Nb in Im-3m, -0.8% biaxial strain in the (110) plane by rev-vdW-DF2 → volume per atom 18 A^3/atom [observed: unstrained Nb (Im-3m): volume = 18.07 Å³/atom (diffraction)]
Pd2Cd in P63/mmc by r²SCAN → volume per atom 17 A^3/atom
Rb2AgTlF6 in C2/m by PBEsol → volume per atom 18 A^3/atom
C4H6N6O3 in C2/c by r2SCAN+D3(BJ) (remark: doubtful) → volume per atom 9 A^3/atom [observed: volume = 9.76 Å³/atom (100 K, diffraction)]
HfAlIr2 in Fm-3m by HSE06 → volume per atom 16 A^3/atom
La2SbSe in Imma by r²SCAN → volume per atom 32 A^3/atom
ordered GeTe0.5S1.5 in C2, +1% uniaxial strain along [010] by PET-OMat-S+D3(BJ) (machine-learned potential) → volume per atom 26 A^3/atom
gray As, -1% uniaxial strain along [1-100] by PET-OMAD-S+D3(BJ) (machine-learned potential) (remark: doubtful: it relaxed to a cell whose proportions differ from the given one's by over 8%) → volume per atom 20 A^3/atom [observed: unstrained As (R-3m): volume = 21.53 Å³/atom (diffraction)]
Pt3FeNi4 in Pmm2 by HSE06 (remark: doubtful) → volume per atom 13 A^3/atom
HfPdAg in I4mm, -0.5% uniaxial strain along [110] by r²SCAN → volume per atom 17 A^3/atom
Sc3Zr3MnSb2 in P-62m, at 3 GPa by PET-OMat-S (machine-learned potential) → volume per atom 21 A^3/atom
Rh7Ag in Fm-3m, +2.4% biaxial strain in the (001) plane by HSE06 → volume per atom 14 A^3/atom
Mo4GaTe4Se4 in F-43m, -1.5% biaxial strain in the (001) plane by PBEsol → volume per atom 22 A^3/atom [observed: unstrained Mo4GaTe4Se4 (F-43m): volume = 23.03 Å³/atom (diffraction)]
ZrNbSi2Bi2 in P4mm, -2.4% uniaxial strain along [001] by PET-MAD-S 1.6 (machine-learned potential) → volume per atom 20 A^3/atom
La2RhIn8 in P4/mmm by PET-OMat-S (machine-learned potential) → volume per atom 26 A^3/atom [observed: volume = 24.77 Å³/atom (293 K, diffraction)]
K2SrPbSn2O7 in P3 by vdW-DF3-opt1 → volume per atom 20 A^3/atom
C8H32B6CrO2 in P21/c, at 6 GPa by r2SCAN+rVV10 (remark: not the ground state; doubtful: the run may have ended in a false, metastable or unconverged electronic or spin state) → volume per atom 6 A^3/atom [observed: C8H32B6CrO2 (P21/c) at ambient pressure: volume = 8.84 Å³/atom (193 K, diffraction)]
HgBi2O4 in C2/m by r²SCAN → volume per atom 19 A^3/atom
Nb3TiC2Sn2 in P3m1 by HISS → volume per atom 15 A^3/atom
PuIn2 in P6/mmm by HSE06 (remark: not the ground state; doubtful: it relaxed to a cell whose proportions differ from the given one's by over 8%) → volume per atom 26 A^3/atom
SrNi3O4 in Cmmm by r2SCAN+rVV10 → volume per atom 13 A^3/atom
W6Mo3Cr3C7N5 in P1, -0.5% biaxial strain in the (001) plane by HSE06 → volume per atom 9 A^3/atom
NpAsS in P4/nmm, +1.5% biaxial strain in the (001) plane by PBEsol → volume per atom 20 A^3/atom
ordered Sn0.5Ge0.125Si0.375 in Amm2 by MACE-MPA-0 (machine-learned potential) → volume per atom 28 A^3/atom